HISS gives a selenium-on-sulfur substitution (SeS) (site 2 of 6) in KP₂BiS₆ [#4] (1 in 24) a calculated max. energy gap near E_F of 3.540 eV and a calculated energy of the lowest unoccupied state relative to the highest occupied state of 3.540 eV. When KP2BiS6 (P21) is measured, the optical gap is 2.3 eV (give or take 0.1, at room temperature, by diffuse reflectance, on a powder).
PET-OMAD-S (machine-learned potential) predicts that neutral germanium on the tin site (GeSn) in GeSiCSn [#24] (32-atom cell, from the pure elements) has a formation energy E_f of -0.3 eV.
r2SCAN+D3(BJ) gives HfZr₃Se₈ [#166] an average volume per atom of 26 Å3/atom.
HSE06 gives KRbNaIrBr₆ [#8] a calculated band gap E_g of 3.2 eV.
HSE06 predicts that the RhCo₃(0001) surface [#194] (4.1 Å film) (remark: doubtful: the cells may be in different spin or electronic states, so their differences needn't come from the stated change) has a N(E) within ~0.2 eV of E_F of 0.444 states/eV per atom, a spin polarisation near the Fermi level of -39.54 % and a largest local spin magnetic moment μ_spin of 2.272 μ_B.
HSE06 gives HfZrTi₆Pd₈In₄Sb₄ [#5] (remark: doubtful) an electron effective mass m* of 0.86 m_0.
PBEsol predicts that the Fe₃Si(0001) surface [#194] (4.1 Å film) has a γ_surf of 2.2 J/m^2.
HSE06+D3(BJ) gives a two-dimensional crystal of Pt₅Se₇Te₃ [#8] (2 layers) (remark: doubtful: this k-mesh is coarse for a metal) an E_vac − E_VBM of 5.4 eV.
r2SCAN gives the Zr₅Se₄(110) surface [#87] (21.9 Å film) a ⟨d_NN⟩ of 2.768 Å, a distance between the top and bottom atomic planes of the slab of 19.55 Å and a smallest interatomic separation of 2.733 Å.
PBEsol predicts that a neutral Ta-on-Ti antisite in TiTaNbRu3 [P4mm] (24-atom cell) has a N(E) within ~0.4 eV of E_F of 0.780 states/eV per atom.
PBEsol gives a (100)-oriented slab of Ca₂Au₂Zn (about 11 Å thick (on the ordered crystal's own axes), with Y for the outermost Ca) an E_vac − E_F of 3.2 eV.
HSE06 gives the Ca₂NiCuSn₄(010) surface [#38] (6.5 Å film) (remark: doubtful: it includes the strain energy of another functional's geometry) a γ_surf of 0.8 J/m^2.
HSE06+D3(BJ) predicts that an antimony-on-selenium substitution (SbSe) (site 1 of 2) in Sn₃S₄Se₂ [#156] (25% Sb) has a calculated energy of the lowest unoccupied state relative to the highest occupied state of 0.000 eV.
HSE06 gives an indium-on-gallium substitution (InGa) (site 8 of 8) in Ga₂AsSb [#1] (1 in 16) a substitution energy E_sub of 0.3 eV.
PBEsol predicts that MgScZr [#129] (remark: without LO-TO splitting) has a highest phonon wavenumber at q = 0 (without LO–TO splitting) of 245 cm^-1.
HSE06 gives the (100) surface of Cd4ZnTe5 [I-4] (15.2 Å film) an EA of 4.0 eV.
r2SCAN predicts that an iridium-on-titanium substitution (IrTi) in rutile TiO₂ [#136] (1 in 8) has an a of 4.601 Å, a lattice constant c of 2.967 Å, an average bond length at the dopant site (6 nearest neighbors) of 1.996 Å and a lattice volume change on a per-atom basis of 0.653 %.
HISS gives a (001)-oriented slab of Co₅Ni₂ (about 11 Å thick ({210} on the underlying cubic axes), with Ru for the outermost Co) (remark: doubtful: the run may have ended in a false, metastable or unconverged electronic or spin state) an E_vac − E_F of 4.0 eV.
r2SCAN gives the Sr₂PtI(001) surface [#11] (9.0 Å film) a N(E) within ~0.2 eV of E_F of 0.407 states/eV per atom.
HISS predicts that the (0001) surface of Ir [P63/mmc] (15.5 Å film) has a N(E) within ~0.2 eV of E_F of 0.987 states/eV per atom.
PBEsol predicts that VPdS₂ [#187] has an average volume per atom of 15 Å3/atom.
GW (G₀W₀@PBEsol) gives S substituting for O in SrZnC2O6 [R-3] (4.17% S) a calculated max. energy gap near E_F of 6.048 eV and a calculated energy of the lowest unoccupied state relative to the highest occupied state of 6.048 eV.
r2SCAN predicts that the MoMn₂Ga(110) surface [#123] (6.3 Å film) (remark: doubtful) has a N(E) within ~0.2 eV of E_F of 0.640 states/eV per atom, a spin polarisation near the Fermi level of 3.71 % and a largest local spin magnetic moment μ_spin of 3.809 μ_B.
r2SCAN predicts that the Sr₂Ag₂PBi(112̄0) surface [#156] (9.3 Å film) has a calculated band gap E_g of 0.9 eV.
r2SCAN predicts that the neutral indium self-interstitial (Inᵢ) in InGa₆P₃Sb₄ [#8] (42-atom cell, from the pure elements) (remark: doubtful: a label or description may not fit the structure that was computed) has a formation energy E_f of 1.7 eV.
PBEsol gives Co substituting for P (site 1 of 5) in BeP2 [C2/c] (1 in 48) a substitution energy E_sub of 2.4 eV.
HSE06 predicts that an arsenic-on-sulfur substitution (AsS) (4-fold site) in AgBS₂ [#161] (1 in 12) (remark: doubtful: it includes the strain energy of another functional's geometry) has a substitution energy E_sub of 2.4 eV.
PET-OMat-S (machine-learned potential) predicts that MnNi3Ga [C2/c] (remark: without LO-TO splitting) has a highest phonon wavenumber at q = 0 (without LO–TO splitting) of 294 cm^-1.
r2SCAN gives Ru₂Rh₂Co₅Pt [#12] a N(E) within ~0.4 eV of E_F of 1.056 states/eV per atom, a spin polarisation near the Fermi level of -33.53 % and a largest local spin magnetic moment μ_spin of 2.084 μ_B.
r2SCAN gives a neutral vacant germanium site (VGe) (site 3 of 5) in Ge₃Si [#5] (24-atom cell, Ge-rich) a formation energy E_f of 2.4 eV.
optB88-vdW+U predicts that Zn substituting for Pb in pyrite-type PbO2 [Pa-3] (25% Zn) has a cell spin magnetic moment of 2.016 μ_B and a largest local spin magnetic moment μ_spin of 0.285 μ_B.
r2SCAN gives a gallium-on-cadmium substitution (GaCd) (next to 1 S, 2 Se and 1 Te) in Cd₅SSeTe₃ [#1] (1 in 15) an a of 4.494 Å, a lattice parameter b of 6.279 Å, a lattice constant c of 11.85 Å, an average bond length at the dopant site (4 nearest neighbors) of 2.596 Å and a lattice volume change on a per-atom basis of -0.165 %.